DFT results

Crystal	Space group	Case	Functional	Remark	Result	measured
TiNbGe2Si2(110)	F222	8.5 Å thin film	rev-vdW-DF2	-	N(E) within ~0.2 eV of E_F 0.592 states/eV per atom	-
Te	-	film with its surfaces parallel to the (0001) planes, around 8 angstroms thick, outermost tellurium swapped out for sulfur	PBEsol	doubtful	N(E) within ~0.2 eV of E_F 0.350 states/eV per atom	-
WTi3C4	R-3m	-	r2SCAN+SOC	-	N(E) within ~0.2 eV of E_F 0.246 states/eV per atom	-
MnNi4(110)	I4/mmm	3.4 Å thin film	PBEsol	doubtful	N(E) within ~0.2 eV of E_F 2.119 states/eV per atom	-
IrCuAl2	P4/mmm	(110) surface, 12.6 Å film	PBE	doubtful	N(E) within ~0.2 eV of E_F 0.355 states/eV per atom	-
HfTiMo2Si4	C2/m	-	PBEsol	-	N(E) within ~0.2 eV of E_F 0.297 states/eV per atom	-
V2MnFe(110)	P4/mmm	8.0 Å thin film	PBEsol	-	N(E) within ~0.2 eV of E_F 0.905 states/eV per atom; electron spin polarization in an energy window around E_F -12.16 %	-
B2 ScCd	Pm-3m	(110) surface, 12.3 Å film	PBE	-	N(E) within ~0.2 eV of E_F 1.224 states/eV per atom	-
Hf2CH	R-3m	-	PBEsol	-	N(E) within ~0.2 eV of E_F 0.485 states/eV per atom; average electron speed at the Fermi level 4.382 10⁵ m/s	-
PdFe	R-3m	-	PBEsol	-	N(E) within ~0.2 eV of E_F 0.945 states/eV per atom; average electron speed at the Fermi level 3.589 10⁵ m/s; electron spin polarization in an energy window around E_F -70.49 %; largest single-site spin moment (m_max) 3.006 μB	PdFe (CuAu (L1_0) type, ordered, P4/mmm): ordered moment = 2.9 μB (for Fe, extrapolated to 0 K, neutron diffraction and magnetization)
RuB2-type OsB2	-	-	r2SCAN	-	N(E) within ~0.2 eV of E_F 0.187 states/eV per atom	-
NbAsP(100)	C2/m	11.9 Å thin film	r2SCAN	-	N(E) within ~0.2 eV of E_F 0.255 states/eV per atom	-
Cr	Im-3m	(111) surface, 5.7 Å film	PBEsol	doubtful	N(E) within ~0.2 eV of E_F 1.127 states/eV per atom	-
orthorhombic NiGe(100)	Pnma	10.8 Å thin film	PBEsol	-	N(E) within ~0.2 eV of E_F 0.465 states/eV per atom	-
MoN(10-10)	P6_3/mmc	7.4 Å thin film	PBE	-	N(E) within ~0.2 eV of E_F 0.618 states/eV per atom	-
RuRh(11-20)	R-3m	6.7 Å thin film	PBE	-	N(E) within ~0.2 eV of E_F 1.591 states/eV per atom	-
AuSn2	I4/mmm	(001) surface, 6.5 Å film	WC	-	N(E) within ~0.2 eV of E_F 0.504 states/eV per atom	-
omega-Zr(0001)	P6/mmm	8.3 Å thin film	rVV10	-	N(E) within ~0.2 eV of E_F 1.499 states/eV per atom	-
SrGa2H2(11-20)	P-3m1	6.7 Å thin film	WC	doubtful	N(E) within ~0.2 eV of E_F 0.502 states/eV per atom	-
NiCu5(010)	C2/m	15.1 Å thin film	PBEsol	doubtful	N(E) within ~0.2 eV of E_F 0.447 states/eV per atom	-
Ga2Ta3	P4/mbm	-	PBEsol	-	N(E) within ~0.2 eV of E_F 0.319 states/eV per atom	-
Pd4ZnAl(100)	Pmn2_1	6.1 Å thin film	PBEsol	-	N(E) within ~0.2 eV of E_F 0.442 states/eV per atom	-
LiIr(11-20)	P-6m2	6.6 Å thin film	RPBE	-	N(E) within ~0.2 eV of E_F 0.966 states/eV per atom	-
Pd2GeSi	P21	(100) surface, 9.9 Å film	RPBE	-	N(E) within ~0.2 eV of E_F 0.344 states/eV per atom	-
Ir2P	-	film with its surfaces parallel to the (111) planes, around 10 angstroms thick, outermost iridium swapped out for nickel	PW91	-	N(E) within ~0.2 eV of E_F 0.411 states/eV per atom	-
ScB2	-	(11-20) film, about 11 Å thick	PBEsol	-	N(E) within ~0.2 eV of E_F 0.378 states/eV per atom	-
orthorhombic SrRuO3(100)	-	8.2 Å thin film	PBE	-	N(E) within ~0.2 eV of E_F 0.878 states/eV per atom	-
hcp Zn(0001)	P6_3/mmc	16.8 Å thin film	PBE	doubtful	N(E) within ~0.2 eV of E_F 0.198 states/eV per atom	-
T′-Nd2CuO4	-	-	r2SCAN	-	N(E) within ~0.2 eV of E_F 1.248 states/eV per atom; electron spin polarization in an energy window around E_F 93.59 %; largest single-site spin moment (m_max) 2.828 μB	ordered moment = 1.3 μB (for Nd, 0.4 K, neutron diffraction)
RuCuBC(010)	Amm2	7.0 Å thin film	PBEsol	-	N(E) within ~0.2 eV of E_F 0.728 states/eV per atom	-
MoFePt2	P4/mmm	-	PBEsol	-	N(E) within ~0.2 eV of E_F 0.635 states/eV per atom; average electron speed at the Fermi level 4.471 10⁵ m/s; electron spin polarization in an energy window around E_F -27.05 %; G_H 139.2 GPa; E_VRH 354.5 GPa; stiffness matrix element C11 524.0 GPa	-
Li2RhPtGa4	R-3m	-	AM05	-	N(E) within ~0.2 eV of E_F 0.329 states/eV per atom	-